{"formula": "Rb7NbAs4", "sg": "Pmn21", "xc": "r²SCAN+rVV10", "formation energy per atom [eV/atom]": -0.60}
{"formula": "antifluorite Li2S", "sg": "Fm-3m", "xc": "r2SCAN", "formation energy per atom [eV/atom]": -1.51, "measured": "formation enthalpy = -441.4 kJ/mol (298.15 K)"}
{"formula": "PbCu2SeS2", "sg": "Cmc21", "xc": "r2SCAN", "formation energy per atom [eV/atom]": -0.32}
{"formula": "Ba3Hf2O7", "sg": "I4/mmm", "xc": "r2SCAN", "formation energy per atom [eV/atom]": -3.52}
{"formula": "K2Cu(CO3)2", "sg": "Fdd2", "xc": "r2SCAN", "formation energy per atom [eV/atom]": -1.61}
{"formula": "ErCoSi", "sg": "Pnma", "xc": "r2SCAN", "formation energy per atom [eV/atom]": -0.72}
{"formula": "Fe2O(SO4)2", "sg": "C2/m", "xc": "r²SCAN+U", "formation energy per atom [eV/atom]": -1.61}
{"formula": "B3 aluminum phosphide", "xc": "r²SCAN+rVV10", "formation energy per atom [eV/atom]": -0.73, "measured": "formation enthalpy = -166.5 kJ/mol (single crystal, 298 K)"}
{"formula": "B2 DyAl", "xc": "r2SCAN", "formation energy per atom [eV/atom]": -0.45}
{"formula": "Si-wadeite (potassium tetrasilicate)", "xc": "r2SCAN", "formation energy per atom [eV/atom]": -2.86, "measured": "K2Si4O9 (P-1): formation enthalpy = -4310 kJ/mol (298 K, thermochemical tables)"}
{"formula": "AgGaTeS", "sg": "I212121", "xc": "r²SCAN+rVV10", "formation energy per atom [eV/atom]": -0.43}
{"formula": "Mg4CdSe5", "sg": "R3m", "xc": "HSE06", "formation energy per atom [eV/atom]": -1.28}
{"formula": "NbV2P", "sg": "P42/n", "case": "without spin polarization", "xc": "r2SCAN", "formation energy per atom [eV/atom]": -0.71}
{"formula": "Sr2CuTeO6", "sg": "I4/m", "xc": "HSE06", "formation energy per atom [eV/atom]": -1.87}
{"formula": "YInO3", "sg": "P63/mmc", "xc": "r²SCAN+rVV10", "formation energy per atom [eV/atom]": -2.89}
{"formula": "CuBe2GaSe4", "sg": "I-4", "xc": "r2SCAN", "formation energy per atom [eV/atom]": -0.74}
{"formula": "chromium(III) fluoride", "sg": "R-3c", "xc": "r²SCAN+U", "formation energy per atom [eV/atom]": -3.04, "measured": "formation enthalpy = -1173 kJ/mol (298 K)"}
{"formula": "NaLi2Bi", "sg": "Fm-3m", "xc": "r2SCAN", "formation energy per atom [eV/atom]": -0.61}
{"formula": "B11 TiAg", "xc": "r2SCAN", "formation energy per atom [eV/atom]": -0.06, "measured": "formation enthalpy = -3.199 kJ/mol (powder, direct synthesis calorimetry)"}
{"formula": "Hf3V2Ge3", "sg": "P63/mcm", "xc": "r2SCAN", "formation energy per atom [eV/atom]": -0.71}
{"formula": "Cd2ZnSe2S", "sg": "Cmc21", "xc": "r²SCAN+rVV10", "formation energy per atom [eV/atom]": -0.79}
{"formula": "Ba3SiO5", "sg": "I4/mcm", "xc": "r²SCAN+rVV10", "formation energy per atom [eV/atom]": -3.23}
{"formula": "Li6O(AsO4)Cl", "sg": "F-43m", "xc": "r2SCAN", "formation energy per atom [eV/atom]": -2.04}
{"formula": "PrAu2Al", "sg": "Pnma", "xc": "r2SCAN", "formation energy per atom [eV/atom]": -0.81}
{"formula": "BaSiSe3", "sg": "C2/m", "xc": "r²SCAN+rVV10", "formation energy per atom [eV/atom]": -1.33}
{"formula": "arsenopyrite-type RuSbTe", "xc": "r²SCAN+rVV10", "formation energy per atom [eV/atom]": -0.37}
{"formula": "Zr2NbH6", "sg": "I4/mmm", "xc": "r2SCAN", "formation energy per atom [eV/atom]": -0.51}
{"formula": "AgMg2GaTe4", "sg": "I-42m", "xc": "r2SCAN", "formation energy per atom [eV/atom]": -0.69}
{"formula": "hcp Fe", "sg": "P63/mmc", "xc": "r2SCAN", "formation energy per atom [eV/atom]": 0.17}
{"formula": "SrCa2MgSi2O8", "sg": "P-3", "xc": "r2SCAN", "formation energy per atom [eV/atom]": -3.26}
{"formula": "ZrMn6Si6", "sg": "P6/mmm", "xc": "r2SCAN", "formation energy per atom [eV/atom]": -0.44}
{"formula": "Er3NiSi3", "sg": "C2/m", "xc": "r2SCAN", "formation energy per atom [eV/atom]": -0.88}